beta-AgMgSb by DFT-PBE → volume 22.8 Å³/atom [experiment: AgMgSb (I-4c2): volume 22.27 Å³/atom (diffraction)]
HfZr5N6 (space group P-6m2), +3.6% biaxial strain in the (10-10) plane by DFT-r2SCAN → lattice constant c 17.03 Å, density 7.879 g/cm³, mean distance to the nearest neighbour 2.274 Å, shortest distance from Hf to its first shell of neighbours 2.249 Å, longest distance from Hf to its first shell of neighbours 2.334 Å, strain normal to the (10-10) plane -1.815 %
VSnS4 (space group Cmmm) by DFT-PBEsol → lattice constant a 8.046 Å, lattice constant b 8.066 Å, lattice constant c 3.735 Å, density 4.082 g/cm³, mean distance to the nearest neighbour 2.378 Å
monoclinic Pb₂SO₅ (space group C2/m) by DFT-PBEsol → computed band gap 3.09 eV
chalcopyrite zinc silicon arsenide (space group I4̄2d) by DFT-PBEsol → hole mass (harmonic mean over directions) 0.144 m_e, shear modulus (Hill average) 44.28 GPa, Young's modulus (Hill average) 111.1 GPa, elastic constant C11 116.7 GPa, elastic constant C12 53.28 GPa
hexagonal HfRhGe (space group P6̄2m), +0.75% biaxial strain in the (0001) plane by DFT-r2SCAN → density of states within about 0.2 eV of the Fermi level 0.616 states/eV per atom, energy relative to the unstrained cell 1.133 meV/atom, mean in-plane stress, positive in tension 1.618 GPa
SnGeO4 (space group P21/c), +1.5% biaxial strain in the (100) plane by rigid-ion Morse (force field) → volume 10.8 Å³/atom
perovskite lanthanum scandate by DFT-PBEsol → volume 13.1 Å³/atom [experiment: volume 13.31 Å³/atom (diffraction)]
tetragonal ordered AlP₀.₅Sb₀.₅ (space group P4/mmm) by DFT (LDA) → density of states within about 0.2 eV of the Fermi level 0.471 states/eV per atom, mean Fermi velocity 6.268 10⁵ m/s
hexagonal CdH₂O₂, +4.5% uniaxial strain along [11-20] by rev-vdW-DF2 → electron effective mass 0.31 m_e
orthorhombic MgZnSiO₄ (space group I2₁2₁2₁), +0.5% uniaxial strain along [010] by DFT-PBE → computed band gap 3.55 eV
tetragonal Mn₃CoCu₂Al₆ (space group P4/mmm) by DFT (LDA) (remark: doubtful: it includes the strain energy of another functional's geometry) → formation energy -0.28 eV/atom
orthorhombic ordered W₀.₅Mo₀.₅Se₂ (space group Pmma) by GFN1-xTB (tight binding) (remark: doubtful: it relaxed to a cell whose proportions differ from the given one's by over 8%) → volume 19.3 Å³/atom
tetragonal chromium dihydride (space group I4/mmm) by PET-OMat-S (machine-learned potential) → volume 5.9 Å³/atom
rhombohedral ordered GaAs₀.₆Sb₀.₄ (space group R3m), +0.5% biaxial strain in the (0001) plane by DFT-PBE → volume 26.5 Å³/atom
CsNaPb2Cl6 (space group P4/mmm) by WC → electron effective mass 0.27 m_e
rock-salt lithium bromide (space group Fm3̄m), at 10 GPa by PET-OMAD-S (machine-learned potential) → volume 16.0 Å³/atom [experiment: LiBr (Fm-3m) at ambient pressure: volume 20.81 Å³/atom (diffraction)]
Zr4WC5 (space group R-3m), -3% uniaxial strain along [0001] by DFT-PBEsol → mean transverse strain 0.788 %
α-PbO2-type titania by r2SCAN0 → computed band gap 5.27 eV [experiment: TiO2 (Pbcn): band gap 3.18 eV (powder, nanostructure, valence-loss EELS and UV-VIS diffuse reflectance)]
Ag2Al2SeS3 (space group C2), -3% biaxial strain in the (001) plane by DFT-PBEsol → energy relative to the unstrained cell 9.858 meV/atom, mean in-plane stress, positive in tension -2.393 GPa
InGa3As2Sb2 (space group Cmm2), +1% biaxial strain in the (001) plane by SevenNet-0 (machine-learned potential) → energy relative to the unstrained cell 0.999 meV/atom, mean in-plane stress, positive in tension 0.567 GPa
hexagonal BaSnGe₃O₉ (space group P6̄c2) by DFT-PBEsol → electron effective mass 0.37 m_e
trigonal Hf₂SnO₆ (space group P3̄m1), at 2.5 GPa by DFT-PBEsol (remark: without LO-TO splitting) → highest zone-center phonon 602 cm-1
Co2Al9 (space group P21/c) by PW91 (remark: doubtful: it includes the strain energy of another functional's geometry) → formation energy -0.33 eV/atom [experiment: formation enthalpy -330 kJ/mol]
tetragonal Pt₂Cu₃Al₅ (space group P4/mmm), +1.5% biaxial strain in the (001) plane, other dimensions held by DFT-PBE → mean distance to the nearest neighbour 2.647 Å, shortest distance from Pt to its first shell of neighbours 2.660 Å, longest distance from Pt to its first shell of neighbours 3.190 Å
tetragonal TiTaCo₆ (space group P4/mmm), +1% uniaxial strain along [100] by EAM (force field) → energy relative to the unstrained cell 0.407 meV/atom, uniaxial stress, positive in tension 1.049 GPa
rhombohedral ordered Ga₀.₅In₀.₅N (space group R3̄m), -3.6% biaxial strain in the (0001) plane by GFN1-xTB (tight binding) → energy relative to the unstrained cell 22.57 meV/atom, mean in-plane stress, positive in tension -8.464 GPa
monoclinic Al₂Ga₂SiO₈ (space group C2/m) by DFT-PBEsol → volume 9.9 Å³/atom
trigonal SnPd₄Te₅Se₅ (space group P3m1), -1.5% uniaxial strain along [1-100] by rev-vdW-DF2 → volume 23.2 Å³/atom
orthorhombic CsCrOF₃ (space group Pbam) by PBE+U → formation energy -2.65 eV/atom
rock-salt potassium hydride by DFT-PBEsol → formation energy -0.23 eV/atom [experiment: formation enthalpy -57.72 kJ/mol (298 K)]
hexagonal Co₂AgCu (space group P6̄m2) by DFT-PBEsol → bulk modulus 171 GPa